| crystal | space group | system | functional | remark | calculated band gap [eV] | experimental value |
|---|---|---|---|---|---|---|
| AuSbO2 | No. 166 | - | HSE06 | - | 0.8 | - |
| InGa5Te3Se3 | Cm | - | HISS | - | 2.0 | - |
| La2Mn2O3Se2 (100) surface | No. 139 | 4.0 Å slab | HSE06 | not the ground state | 2.0 | bulk La2Mn2O3Se2 (I4/mmm): optical gap 1.38 eV (powder, absorption onset) |
| half-Heusler MgPdSb (110) surface | - | 19.9 Å slab | rMGGAC | - | 0.0 | - |
| Cs2IrClBr5 | I4mm | (100) surface, 11.0 Å film | HSE06 | - | 0.9 | - |
| Ta7Cr6 (10-11) surface | No. 166 | 8.4 Å slab | r2SCAN | - | 0.0 | - |
| BeGeN2 | I-42d | - | HSE06 | - | 4.5 | BeGeN2 (Pmc21): band gap 4.9 eV (powder, diffuse reflectance) |
| Au2Sn | I4/mmm | (001) surface, 12.7 Å film | r2SCAN | - | 0.0 | - |